{"formula": "Ni5Ba6O15", "sg": "R32", "xc": "r2SCAN+U", "shear modulus [GPa]": 51, "Young's modulus [GPa]": 133}
{"formula": "Cd3TeS2", "sg": "Cc", "xc": "r2SCAN+rVV10", "shear modulus [GPa]": 15, "Young's modulus [GPa]": 42}
{"formula": "InCu4Mn", "sg": "P6_3mc", "xc": "r²SCAN", "shear modulus [GPa]": 47, "Young's modulus [GPa]": 126}
{"formula": "AuFe4Nb", "sg": "F-43m", "xc": "r²SCAN", "shear modulus [GPa]": 75.7, "Young's modulus [GPa]": 196}
{"formula": "cubic perovskite barium stannate", "case": "nonmagnetic calculation", "xc": "r²SCAN", "shear modulus [GPa]": 103, "Young's modulus [GPa]": 253, "observed": "BaSnO3 (Pm-3m): shear modulus = 99.9 GPa (ceramic, 298 K, 95% dense), Young's modulus = 244 GPa (powder, ultrasonic pulse-echo)"}
{"formula": "Zn2AsI", "sg": "I-42d", "xc": "r²SCAN", "shear modulus [GPa]": 18, "Young's modulus [GPa]": 48}
{"formula": "VAl2Se4", "sg": "P-3m1", "xc": "r2SCAN+rVV10", "shear modulus [GPa]": 20, "Young's modulus [GPa]": 52}
{"formula": "MgGeB2O6", "sg": "R-3", "xc": "r²SCAN", "shear modulus [GPa]": 107, "Young's modulus [GPa]": 265}
{"formula": "K2NaAlO3", "sg": "C2/m", "xc": "r²SCAN", "shear modulus [GPa]": 15, "Young's modulus [GPa]": 40}
{"formula": "KAg2Cl3", "sg": "Immm", "xc": "r2SCAN+rVV10", "shear modulus [GPa]": 9, "Young's modulus [GPa]": 24}
{"formula": "Gd2Ni2O5", "sg": "P4/mmm", "xc": "r2SCAN+U", "shear modulus [GPa]": 58, "Young's modulus [GPa]": 153}
{"formula": "NiFe3", "sg": "P4/mmm", "xc": "r²SCAN", "shear modulus [GPa]": 82, "Young's modulus [GPa]": 214}
{"formula": "Al4Mn3", "sg": "Immm", "xc": "r²SCAN", "shear modulus [GPa]": 65, "Young's modulus [GPa]": 150}
{"formula": "BaTiOF4", "sg": "Pbcm", "xc": "r²SCAN", "shear modulus [GPa]": 28, "Young's modulus [GPa]": 74}
{"formula": "C6H4BO2Br", "sg": "C2/c", "xc": "r2SCAN+rVV10", "shear modulus [GPa]": 4, "Young's modulus [GPa]": 12}
{"formula": "SnTiCa2Si2O10", "sg": "P-1", "xc": "r2SCAN+rVV10", "shear modulus [GPa]": 68, "Young's modulus [GPa]": 175}